First-principles data

PBEsol+DMFT at 600 K with a fixed double counting gives KV$_{4}$S$_{8}$ [P$\bar{6}$m2, No. 187] (double counting: fixed, bands: pbesol, kelvin: 600) a magnetic-ion share of the DMFT DOS at the gap edge where that share is smaller (0 if gapless or if a wide band sets the gap) of 0.00 %.
r2SCAN+U gives ScGaTiO5 [P21/c] (no spin) an E$_{form}$ of -3.12 eV per atom.
r2SCAN gives CoZn$_{2}$ [I4/mmm, No. 139] a magnetization M of 0.00 μ_B/atom.
r2SCAN gives ScMoN$_{2}$ [R$\bar{3}$m, No. 166] an atomic volume of 10.5 Å3/atom.
r2SCAN+rVV10 gives Bi$_{2}$SiSe$_{5}$ [P$\bar{1}$, No. 2] a magnetization M of 0.00 μ_B/atom.
r2SCAN predicts that MnN [P63/mmc] has a maximum local moment m$_{max}$ of 3.19 μB, a spontaneous magnetization of 0.00 T, a Fermi-level spin polarization magnitude of 0.00 % and an energy of the lowest non-ferromagnetic order relative to the ferromagnetic state of -41 meV per magnetic atom. Measurements on MnN (theta-MnN, tetragonally distorted NaCl type, I4/mmm) find an ordered moment of 3.3 μB (for Mn, 300 K, neutron powder diffraction).
r2SCAN+rVV10 gives NdAlBi$_{2}$ [P3, No. 143] an E$_{form}$ of -0.55 eV per atom.
r2SCAN predicts that CrSnS$_{2}$ [P2/c, No. 13] has an atomic volume of 20.8 Å3/atom.
r2SCAN predicts that SnIrS$_{4}$ [Pbcm, No. 57] has a magnetization M of 0.00 μ_B/atom.
r2SCAN+rVV10 gives Cs$_{3}$RbCaCr$_{3}$I$_{12}$ [R$\bar{3}$, No. 148] a maximum local moment m$_{max}$ of 3.74 μB, a spontaneous magnetization of 0.18 T and an energy of the lowest non-ferromagnetic order relative to the ferromagnetic state of 11 meV per magnetic atom.
r2SCAN+rVV10 gives Cu$_{3}$SiTe [R$\bar{3}$m, No. 166] an E$_{form}$ of 0.19 eV per atom.
r2SCAN+U+rVV10 predicts that CoSnWO6 [P42nm] has an E$_{form}$ of -1.91 eV per atom.
r2SCAN gives GdBiO3 [R-3] an atomic volume of 15.9 Å3/atom.
r2SCAN predicts that Bi$_{2}$O$_{3}$ [P$\bar{3}$m1, No. 164] has a modulus of elasticity in shear of 29 GPa and a Young's modulus E of 82 GPa. Measurements on Bi2O3 (β (tetragonal)) find a Young's modulus of 90 GPa (490 nm film on fused quartz, (021) oriented, nanoindentation).
r2SCAN gives La2MnPN2 [P4/mmm] a magnetization M of 0.00 μ_B/atom.
r2SCAN gives the (210) face of wurtzite-derived ZnSiN$_{2}$ (remark: may be polar) a surface energy σ of 2.31 J m-2.
r2SCAN gives Na$_{2}$BaMgI$_{6}$ [P2$_{1}$, No. 4] a magnetization M of 0.00 μ_B/atom.
r2SCAN+rVV10 gives MnCr$_{2}$Te$_{4}$ [Fd$\bar{3}$m, No. 227] an atomic volume of 26.9 Å3/atom.
r2SCAN gives Co$_{3}$Au [Pccm, No. 49] a maximum local moment m$_{max}$ of 2.08 μB, a spontaneous magnetization of 1.34 T, a Fermi-level spin polarization magnitude of 67 % and an energy of the lowest non-ferromagnetic order relative to the ferromagnetic state of 25 meV per magnetic atom.
r2SCAN gives Sc$_{5}$C$_{3}$As [C2/m, No. 12] an E$_{form}$ of -0.85 eV per atom.
PBEsol predicts that BeWO3 [P21/c] (partner: Ru(0001), face: (0 0 1)) has a PBEsol-calculated adhesion work with the ruthenium (0001) surface of 1.27 J m-2, a ratio of work of adhesion to work of cohesion for the interface with Ru(0001) (DFT-PBEsol) of 0.21 and a specific interfacial energy with the (0001) face of ruthenium using the PBEsol functional of 2.27 J m-2.
r2SCAN gives NaNbO$_{3}$ [P6$_{3}$/mmc, No. 194] an atomic volume of 13.8 Å3/atom. Experiment gives NaNbO3 (Pbcm) a volume of 11.89 Å³/atom (diffraction).
HSE06 predicts that Cr4SeS5 [C2] has an E$_{form}$ of -0.99 eV per atom.
r2SCAN+U gives Cs$_{4}$Mn$_{3}$(AsF$_{6}$)F$_{9}$ [Cmcm, No. 63] a maximum local moment m$_{max}$ of 4.24 μB and a spontaneous magnetization of 0.00 T.